Computed values

- Bi2Se2IBr in Pm: DD-PBE0 theoretical E_gap 1.90 eV
- AuK3CsCl3 in Pm-3m, -3% biaxial strain in the (111) plane: SCAN+rVV10 theoretical E_gap 4.31 eV
- Cu2ScO4 in I4_1/a: DFT-PBEsol bulk elastic modulus 185 GPa
- Cr4Ti4C3N in I4mm: MACE-MPA-0 (machine-learned potential) average volume per atom 10.8 A^3/atom
- InGeTe2 in R-3m, +3% biaxial strain in the (0001) plane: DFT (r2SCAN) lowest optical phonon frequency at Γ (imaginary shown as negative) -35.75 cm-1
- LiZnP (lithium zinc phosphide) in F-43m: PET-OMat-S+D3(BJ) (machine-learned potential) average lattice thermal conductivity at 300 K 12.46 W/(m K), mean phonon thermal conductivity κ_ph at 300 K, excluding phonon-isotope scattering 12.87 W/(m K)
- AlScCu2S3Se in P1: DFT-PBEsol (remark: doubtful) reciprocal of the direction-averaged inverse hole effective mass 1.001 m0
- RhNiMg4 in P2/m: OFR2 average volume per atom 16.4 A^3/atom
- AlB3N4 in Cm, +1.6% uniaxial strain along [100]: GFN1-xTB (tight binding) (remark: doubtful: it relaxed to a cell whose proportions differ from the given one's by over 8%) E(ε) − E(0) 0.537 meV/atom, uniaxial normal stress (compression negative) 1.099 GPa
- W2MgCaO8 in I-4: HSE06+BSE binding energy E_b of the lowest-energy direct exciton 1.111 eV, energy of the lowest optically active exciton 4.101 eV, 589 nm refractive index with excitonic contributions included 2.144
- ZrRh in Cmcm: AM05 theoretical E_gap 0.00 eV [experimental value: ZrRh (phase not stated): band gap = 0 eV (a metal, no gap)]
- Cu2AsTe in P-6m2: DFT (r2SCAN) formation energy 0.07 eV per atom
- chalcopyrite copper thiogallate: rSCAN formation energy -0.73 eV per atom
- HfVInC in P-3m1: DFT-PBEsol lowest optical phonon frequency at Γ (imaginary shown as negative) 63.08 cm-1, ρ_ab (phonon-limited, 300 K) 30.58 μΩ cm, phonon-limited electrical resistivity ρ_c at 300 K 209.4 μΩ cm, e-ph coupling constant 0.654, electron mean free path at 300 K 5.717 nm
- CuGeP2 in I-42d: DFT-PBEsol ρ(300 K) 29.4 μΩ cm
- Mg2PH in R-3m: DFT (r2SCAN) (remark: without LO-TO splitting) highest optical phonon frequency at Γ 783 cm-1
- TiBaN2 in I-42d: hybrid DFT (HSE06) average volume per atom 16.9 A^3/atom
- Ru3CuSc4 in Im-3m: DFT-PBEsol v_L (polycrystal) 5.596 km s⁻¹, transverse acoustic velocity v_T in polycrystalline form 2.896 km s⁻¹, elastic Debye temperature θ_D 382.9 K
- Ag2TeI4 in I4/m: WC theoretical E_g^dir 1.571 eV
- WP2 (tungsten diphosphide) in C2/m: PET-OMAD-S (machine-learned potential) (remark: without LO-TO splitting) highest optical phonon frequency at Γ 471 cm-1 [experimental value: highest zone-centre phonon = 508 cm⁻¹ (single crystal, Raman scattering)]
- Ga2Zr3Ti in Fmm2: hybrid DFT (HSE06) density of states within about 0.2 eV of the Fermi energy 0.738 states/eV per atom
- Tl2RuIr3Sc6 in I4mm: PET-OMat-S (machine-learned potential) formation energy -0.72 eV per atom
- VIr3 in Pm-3m, at 3 GPa: CHGNet 0.3.0 (machine-learned potential) lowest optical phonon frequency at Γ (imaginary shown as negative) 66.07 cm-1
- InCuNiZr in F-43m: PET-OMat-S (machine-learned potential) (remark: without LO-TO splitting) highest optical phonon frequency at Γ 193 cm-1
- CoGe2 in Cmce, +5.4% shear strain between [001] and [100]: mBEEF density of states within about 0.4 eV of the Fermi energy 0.418 states/eV per atom
- SnPb2Se2Te in P3m1: MACE-MPA-0 (machine-learned potential) formation energy -0.48 eV per atom
- NaLiSrBr4 in Cm: r²SCAN+D3(BJ)-ATM largest normal-mode wavenumber at the simulation cell's Brillouin-zone center 291.8 cm-1
- AlHf2C in R-3m: PET-OMAD-S (machine-learned potential) bulk elastic modulus 123 GPa
- Cd5ZnS2Te4 in P3m1: Stillinger-Weber (force field) VRH shear modulus G 24.30 GPa, modulus of elasticity (Hill average) 62.60 GPa, single-crystal elastic constant C11 81.47 GPa, single-crystal elastic constant C12 32.16 GPa, single-crystal elastic constant C13 31.30 GPa, single-crystal elastic constant C33 91.18 GPa
- NaRbS in P4/nmm: DFT-PBEsol a 4.651 Å, c-axis lattice parameter 7.541 Å, mass density 2.861 g/cm^3, average nearest-neighbor distance 2.977 Å, shortest bond length from Rb to its first coordination sphere 3.315 Å, longest Rb bond length in the first coordination shell 3.527 Å [experimental value: a = 4.711, c = 7.56 Å (anti-PbFCl)]
- TlHF2 in R-3m: hybrid DFT (HSE06) theoretical E_gap 4.84 eV
- Au (gold) in Fm-3m, +3% biaxial strain in the (111) plane: SevenNet-0 (machine-learned potential) average volume per atom 18.4 A^3/atom [experimental value: unstrained Au (Fm-3m): volume = 16.88 Å³/atom (293 K, diffraction)]